compound	space group	case	theory	remark	result	measured
tetragonal Ba2 Mo1 O6 Ti1	P4/mmm	-	DFT (LDA)	-	DOS within ~0.4 eV of EF 0.247 states/eV per atom	-
orthorhombic Ge1 Si3 Ti4	Fmmm	V(Ge)^0, supercell of 32 atoms	LAK	-	DOS within ~0.4 eV of EF 0.630 states/eV per atom	-
MoAs2	I4/mmm	-	PBE+D3(BJ)	-	DOS within ~0.4 eV of EF 0.643 states/eV per atom	-
barringerite (Fe2P)	-	-	DFT-PBE	-	DOS within ~0.4 eV of EF 0.941 states/eV per atom; spin polarization near the Fermi level -50.89 %; largest local spin magnetic moment μ_spin 2.201 Bohr magnetons	ordered moment 2.2 μB (for Fe, the largest, at the site with five P neighbours, by neutron diffraction)
orthorhombic Al4 Ta1 Ti1	Amm2	Ga(Al) (site 2 of 4), substituted fraction x = 1/24	DFT-PBEsol	-	DOS within ~0.4 eV of EF 0.433 states/eV per atom	-
hexagonal Au2 Cu1 Sn3	P-6m2	-	DFT-PBEsol	-	DOS within ~0.4 eV of EF 0.329 states/eV per atom	-
orthorhombic B2 Mg1	Cmmm	-	DFT-PBE	-	DOS within ~0.4 eV of EF 0.227 states/eV per atom; ħω_p (directional average) 7.010 eV; ⟨ρλ⟩ (orientational average) 9.176 10⁻¹⁶ Ω m²	B2 Mg1 (P6/mmm): plasma energy 6.3 eV (roughly, along c, from the spectral weight below 1.7 eV, at room temperature, by ellipsometry and reflectivity, on a single crystal)
monoclinic Nb3 Se8 Ta1	P2/m	-	DFT-PBE	-	DOS within ~0.4 eV of EF 0.639 states/eV per atom	-
Co2B	I4/mcm	Cl substituting for B, 1 in 8	DFT-PBEsol	-	DOS within ~0.4 eV of EF 1.054 states/eV per atom; spin polarization near the Fermi level -50.16 %; largest local spin magnetic moment μ_spin 0.948 Bohr magnetons	-
monoclinic Hf1 N2 Ti1	C2	Bi(Hf) (site 3 of 3), 16.7% Bi doping	optB88-vdW	-	DOS within ~0.4 eV of EF 0.424 states/eV per atom	-
orthorhombic Mo1 Ta1	Cmmm	Mn(Mo), 12.5% Mn doping	DFT-PBE	-	DOS within ~0.4 eV of EF 0.716 states/eV per atom	-
orthorhombic Mo1 O8 Sn3	Cmmm	P(O) (site 1 of 3), 6.25% P doping	DFT-PBEsol	-	DOS within ~0.4 eV of EF 0.231 states/eV per atom; spin polarization near the Fermi level 21.91 %; total magnetization of the cell 0.851 Bohr magnetons	-
trigonal Ge1 Si1 Sn1	P3m1	V(Si)^0 (next to 3 Si and 1 Sn), supercell of 24 atoms	DFT (LDA)	-	DOS within ~0.4 eV of EF 0.268 states/eV per atom	-
trigonal Mo1 S2 Se2 Ta1	P3m1	P(Se) (next to 3 Mo), substituted fraction x = 1/8	DFT-r2SCAN	-	DOS within ~0.4 eV of EF 0.456 states/eV per atom	-
trigonal N3 V2	P-3m1	Mo(V), substituted fraction x = 1/14	DFT (LDA)	-	DOS within ~0.4 eV of EF 0.460 states/eV per atom	-
orthorhombic As2 Ca1 Fe2	Fmmm	-	LAK	doubtful	DOS within ~0.4 eV of EF 0.566 states/eV per atom	-
trigonal Co2 Ni3 Pd1	P3m1	Zn(Ni) (site 1 of 3), doped with 8.33% zinc and biaxially strained by -3% in the (0001) plane	DFT-PBEsol	-	DOS within ~0.4 eV of EF 1.155 states/eV per atom; spin polarization near the Fermi level -59.69 %; total magnetization of the cell 20.23 Bohr magnetons; largest local spin magnetic moment μ_spin 1.712 Bohr magnetons	-
tetragonal Cu3 Sb1 Se4	I-42m	-	DFT-PBEsol	-	DOS within ~0.4 eV of EF 0.392 states/eV per atom	-
cubic Cr4 Nb1 Ta1	F-43m	Mn(Ta), substituted fraction x = 1/4	vdW-DF-C09	-	DOS within ~0.4 eV of EF 0.981 states/eV per atom; spin polarization near the Fermi level 4.63 %; total magnetization of the cell 3.915 Bohr magnetons; largest local spin magnetic moment μ_spin 2.762 Bohr magnetons	-
tetragonal SnO	-	at a (001) biaxial strain of +0.5%	PBE+D3(BJ)	-	DOS within ~0.4 eV of EF 0.041 states/eV per atom	-
tetragonal Fe1 Ge1 Ni2	P4/mmm	Bi(Ge), 25% Bi doping	DFT-PBEsol	not the ground state	DOS within ~0.4 eV of EF 0.938 states/eV per atom; spin polarization near the Fermi level -46.44 %; total magnetization of the cell 9.216 Bohr magnetons; largest local spin magnetic moment μ_spin 2.074 Bohr magnetons	-
monoclinic Co2 Fe1 Li3 O6	C2/m	V(O)^0 (next to 1 Co, 2 Fe and 3 Li), supercell of 36 atoms	DFT-PBEsol	-	DOS within ~0.4 eV of EF 0.278 states/eV per atom; spin polarization near the Fermi level -4.83 %; total magnetization of the cell 12.4 Bohr magnetons; largest local spin magnetic moment μ_spin 3.605 Bohr magnetons	-
trigonal C3 Mo1 Si2	P3m1	Sb(Si) (site 1 of 2), 25% Sb doping	DFT-PBE	-	DOS within ~0.4 eV of EF 0.429 states/eV per atom	-
L12 Fe3Pt	-	Co(Fe), 16.7% Co doping	DFT-PBEsol	-	DOS within ~0.4 eV of EF 1.071 states/eV per atom; spin polarization near the Fermi level -46.71 %; total magnetization of the cell 15.87 Bohr magnetons; largest local spin magnetic moment μ_spin 2.691 Bohr magnetons	-